Calculated properties

1. Mn3NiO (P4/mmm, #123): DFT (PBE) (remark: doubtful: it includes the strain energy of another functional's geometry) formation energy -0.11 eV/atom
2. CdHgPBr (Pmm2, #25), under uniaxial strain of +0.5% in the [010] direction: DFT (PBEsol) energy relative to the unstrained cell 0.181 meV/atom, uniaxial stress, positive in tension 0.432 GPa
3. Fe7Co (Immm): MACE-MPA-0 (machine-learned potential) volume 11.8 Å³/atom
4. CsKTe (F-43m, #216), constrained to the CsKSe lattice: GW (G0W0@PBE) theoretical band gap 3.57 eV
5. cubic BaTiO3, (001) biaxial strain, ε = -0.8%: DFT (PBE) volume 13.0 Å³/atom; vs measured: unstrained BaTiO3 (Pm-3m): volume 13.14 Å³/atom (298 K, diffraction)
6. NdZnSbO (P4/nmm, #129), (001) biaxial strain, ε = +0.75%: DFT (LDA) net magnetic moment 0.77 μB/atom
7. cubic ZrO2 (Fm-3m, #225), under 12 GPa: DFT (r2SCAN) (remark: without LO-TO splitting) highest zone-center phonon frequency 611 cm-1; vs measured: ZrO2 (monoclinic, P21/c) at ambient pressure: highest zone-centre phonon 757 cm⁻¹ (highest Raman-active mode, Raman spectroscopy)
8. Sr3CuFe2O6 (P4/mmm, #123): DFT (PBEsol) net magnetic moment 0.56 μB/atom
9. Pb2SnHfO6 (P4/mmm, #123), constrained to the Pb2SnTiO6 lattice: DFT (PBEsol) hole mass (harmonic mean over directions) 0.451 m_e
10. Ba2ZrPbO6 (I4/m, #87), (001) biaxial strain, ε = +1.6%: MACE-MPA-0 (machine-learned potential) volume 16.2 Å³/atom
11. Cu (Fm-3m), at 3 GPa: BLYP volume 12.1 Å³/atom; vs measured: Cu (Fm-3m) at ambient pressure: volume 11.60 Å³/atom (diffraction)
12. ordered Mg0.6Zn0.4O (C2/m, #12), ε_biax = +1.6% in the (001) plane, all other strains zero: PET-OMAD-S (machine-learned potential) energy relative to the unstrained cell 5.542 meV/atom, mean in-plane stress, positive in tension 5.538 GPa
13. Rb3MnF7 (P4/mbm, #127): PBE+U volume 18.4 Å³/atom; vs measured: volume 17.35 Å³/atom (diffraction)
14. AuCoAs (P-62m): PW91 density of states within about 0.2 eV of the Fermi level 0.992 states/eV per atom, spin polarisation near the Fermi level -58.50 %, largest spin moment on one atom 0.908 μB
15. PbCdTe2 (P-6m2, #187): rev-vdW-DF2 volume 41.7 Å³/atom
16. Ca3AsSb (Pmm2), +1% biaxial strain in the (001) plane: DFT (PBE) (remark: doubtful) mean electronic relative permittivity 6.685, long-wavelength refractive index (mean over directions) 2.586
17. ordered Cs0.5Na0.5F (R-3m, #166), (0001) biaxial strain, ε = +1.5%: DFT (PBE) lattice constant a 3.863 Å, lattice constant c 19.03 Å, density 3.926 g/cm³, mean distance to the nearest neighbour 2.651 Å, shortest distance from Cs to its first shell of neighbours 2.954 Å, longest distance from Cs to its first shell of neighbours 2.954 Å
18. sillimanite (Al2SiO5) (Pnma, #62), ε_biax = +3% in the (100) plane, all other strains zero: rigid-ion Morse (force field) energy relative to the unstrained cell 24.41 meV/atom, mean in-plane stress, positive in tension 12.18 GPa
19. beta-Li3PO4: HSEsol theoretical smallest direct gap 7.981 eV; vs measured: Li3PO4 (Pnma): optical gap 8.37 eV (single crystal, 78 K, optical absorption edge at K = 100 cm-1)
20. Hg3AsSe4I, freestanding sheet: RPBE (remark: doubtful) ionization energy 5.58 eV
21. wurtzite CdTe (P63mc, #186): DFT (r2SCAN) volume 35.3 Å³/atom; vs measured: CdTe (F-43m): volume 34.01 Å³/atom (diffraction)
22. ordered CdS0.5Te0.5 (R3m, #160): Stillinger-Weber (force field) volume 29.1 Å³/atom
23. MgPbO2, freestanding sheet, strained -1.5% along both in-plane axes: DFT (PBEsol) (remark: doubtful) ionization energy 4.14 eV
24. SrCa2Fe2O5 (Immm): DFT (r2SCAN) largest spin moment on one atom 3.540 μB
25. InS, sheet: DFT (PBE) (remark: without LO-TO splitting) highest zone-center phonon frequency 280 cm-1
26. ordered CaTe0.75Se0.25 (Pm-3m, #221): mBJ hole mass (harmonic mean over directions) 0.394 m_e
27. Ba2SnPbO6 (P4/mmm, #123): DFT (PBEsol) bulk modulus 126 GPa
28. YLuSi2O7 (C2, #5), under 6 GPa: WC theoretical smallest direct gap 4.842 eV
29. ordered PbHf0.5Ti0.5O3 (P4mm, #99): DFT (PBE) bulk modulus 100 GPa
30. Pb2RuMnO6 (I4/m, #87): PBE+U largest spin moment on one atom 3.970 μB
31. GeZrO3 (Amm2, #38): DFT (PBE) formation energy -2.35 eV/atom
32. Ni3Zn3GaSb (Amm2, #38), under 8 GPa: LAK theoretical band gap 0.00 eV